Formula; Symmetry; Functional; Remark; Result; expt.
rhombohedral AgBiP₂Se₆; R3̄, rhombohedral; RPBE; it relaxed far from the starting structure; "lattice constant a 6.881 Å; lattice constant c 52.721 Å"; a = 6.644, c = 39.636 Å (powder X-ray diffraction)
chalcopyrite As₂CdSi; I4̄2d, tetragonal; r2SCAN; of the electrons alone, at long wavelengths; "refractive index 3.38; birefringence 0.0139"; -
L12-ordered Fe₃Pt; -; vdW-DF3-opt2; -; "spin moment of Fe 2.69 μB; spin moment of Pt 0.39 μB"; ordered moment 2.7 μB (Cu3Au type, for Fe, 4.2 K, atomically ordered), ordered moment 0.5 μB (Cu3Au type, for Pt, 4.2 K, atomically ordered)
rock-salt OV; -; vdW-DF3-opt2; -; formation energy -1.8 eV/atom; formation enthalpy -432 kJ/mol (cubic)